First-principles data

Crystal	Space group	Case	Method	Result	experiment
In<sub>4</sub>AlP<sub>2</sub>As<sub>3</sub>	R3m	-	DFT-r2SCAN	effective mass of electrons 0.06 m0	-
YPd4Cu2Si	R-3m	-0.75% biaxial strain in the (0001) plane	DFT (LDA)	density of states within about 0.2 eV of the Fermi energy 0.467 states/eV per atom	-
Bi<sub>4</sub>S<sub>3</sub>Te<sub>3</sub>	Cm	-	r²SCAN+D3(BJ)	shortest Te–neighbor distance in the first coordination shell 3.011 angstrom; maximum first-shell bond length around tellurium 3.022 angstrom	-
CaZn<sub>2</sub>O<sub>3</sub>	P3m1	at 3 GPa	rigid-ion Morse (force field)	atomic volume 13.3 Å3/atom	-
Fe<sub>3</sub>GaTl<sub>2</sub>	P4/mmm	-	DFT-PBEsol	lowest optical phonon frequency at Γ (imaginary shown as negative) 57.54 cm-1	-
Zr6GaSi	P-6m2	-	TM	enthalpy of formation -0.40 eV per atom	-
CdZn2Bi2	P-3m1	-	WC	calculated electronic band gap 0.00 eV	-
6H-zinc sulphide	P6<sub>3</sub>mc	+1.5% uniaxial strain along [11-20]	Stillinger-Weber (force field)	atomic volume 19.8 Å3/atom	unstrained ZnS (8-layer polytype, P63mc): volume = 19.71 Å³/atom (diffraction)
Zr<sub>27</sub>O<sub>49</sub>	P3m1	-0.8% biaxial strain in the (11-20) plane	DFT-r2SCAN	elastic strain energy 1.702 meV atom⁻¹; average in-plane stress (tensile positive) -2.996 GPa	-
InGa3AsPSb2	I212121	-	evGW0@r²SCAN	calculated min. direct gap 0.775 eV	-
YAuZn	Pnma	-	PET-OMAD-S (machine-learned potential)	Debye temperature from elastic constants 195.6 K	-
Li3N	P6/mmm	-	PBE0	calculated electronic band gap 2.67 eV	band gap = 2.2 eV (300 K)